Calculated properties

LDA gives NaCl-type SnSe a volume of 26 Å³ per atom. Experiment gives it a volume of 27.27 Å³/atom (diffraction).

PBEsol predicts that SrSnHf2O6 (Pmm2) has a volume of 14 Å³ per atom.

SevenNet-l3i5 (machine-learned potential) predicts that ordered CsPbCl0.5Br2.5 (Fmm2) (-1.6% (010) biaxial strain) has a volume of 40 Å³ per atom.

CHGNet 0.3.0 (machine-learned potential) gives SiPbN2F2 (Cmmm) a volume of 12 Å³ per atom.

PBEsol predicts that MnSbSe2I (C2/m) ((001)-layered antiferromagnetic order) has a volume of 26 Å³ per atom. When MnSbSe2I (C2/m) is measured, the volume is 27.15 Å³/atom (153 K, diffraction).

PET-OMat-S (machine-learned potential) predicts that Ti3Nb2N5 (R-3m) has a volume of 10 Å³ per atom.

MACE-MPA-0 (machine-learned potential) predicts that HfTa8AlC6 (P-6m2) has a volume of 13 Å³ per atom.

Stillinger-Weber (force field) gives ordered HgS0.5Te0.5 (R3m) (uniaxially strained by +0.75% along [11-20]) a volume of 29 Å³ per atom.

PBEsol predicts that HfZr4NbN6 (Cm) (-1.5% (001) biaxial strain) has a volume of 11 Å³ per atom.

MACE-MPA-0 (machine-learned potential) gives Pb3S2Se (P-3m1) a volume of 28 Å³ per atom.

LDA gives Re2MoO9 (P4/mmm) (+4.5% (110) biaxial strain) a volume of 14 Å³ per atom.

PBE predicts that TaVCN (R3m) has a volume of 10 Å³ per atom.

CHGNet 0.3.0 (machine-learned potential) predicts that Ag2CuSn (Pmn21) (at 12 GPa) has a volume of 16 Å³ per atom.

LDA+U predicts that GeCl2 (P-3m1) has a volume of 24 Å³ per atom.

PBEsol gives RuCo2NiSi8 (P2/m) (-1% biaxial strain in the (001) plane) a volume of 13 Å³ per atom.

PBE predicts that Cd8S4Te3Se (P3m1) has a volume of 30 Å³ per atom.

revPBE gives C15 ZrFe2 a volume of 15 Å³ per atom. In the lab, it shows a volume of 14.83 Å³/atom (diffraction).

MACE-MPA-0 (machine-learned potential) gives MnPtSb (F-43m) a volume of 20 Å³ per atom. Experimentally, it has a volume of 19.86 Å³/atom (diffraction).

PBE+D3(BJ) predicts that AlB3N3As (P3m1) (at a pressure of 2 GPa) has a volume of 11 Å³ per atom.

PBEsol gives MnFe6Pt (P4/mmm) (uniaxially strained by +1% along [110]) a volume of 12 Å³ per atom.

SevenNet-0 (machine-learned potential) predicts that TiSiC2 (R3m) has a volume of 12 Å³ per atom.

r²SCAN predicts that cubic perovskite RbGeI3 (at a pressure of 2 GPa) has a volume of 38 Å³ per atom. Experiment gives RbGeI3 (Pm-3m) at ambient pressure a volume of 43.07 Å³/atom (diffraction).

SevenNet-l3i5 (machine-learned potential) predicts that CoPtNi (P3m1) (-0.75% uniaxial strain along [11-20]) has a volume of 13 Å³ per atom.

PET-OMAD-S (machine-learned potential) gives GaSbO4 (P3_121) a volume of 15 Å³ per atom.

CHGNet 0.3.0 (machine-learned potential) predicts that wurtzite AlAs (P63mc) (+3% biaxial strain in the (0001) plane) has a volume of 24 Å³ per atom. When unstrained AlAs (F-43m) is measured, the volume is 22.67 Å³/atom (diffraction).

PBEsol gives Ti4In2BO (P-3m1) a volume of 15 Å³ per atom.

PBE gives Pd (Fm-3m) a volume of 15 Å³ per atom. Experiment gives it a volume of 14.71 Å³/atom (diffraction).

r²SCAN gives Ba2SnTiO6 (Amm2) (uniaxially strained by +1% along [001]) a volume of 14 Å³ per atom.

PBE+D4 predicts that S (Pm-3m) has a volume of 16 Å³ per atom. Experimentally, S (Fddd) has a volume of 25.52 Å³/atom (diffraction).

PET-OMat-S (machine-learned potential) gives Ge9C (Imm2) a volume of 21 Å³ per atom.

SevenNet-l3i5 (machine-learned potential) predicts that m-HfO2 (uniaxially strained by -1.5% along [100]) has a volume of 12 Å³ per atom. When unstrained HfO2 (P21/c) is measured, the volume is 11.53 Å³/atom (diffraction).

PBE predicts that GeTe (F-43m) has a volume of 39 Å³ per atom. When GeTe (Fm-3m) is measured, the volume is 27.27 Å³/atom (diffraction).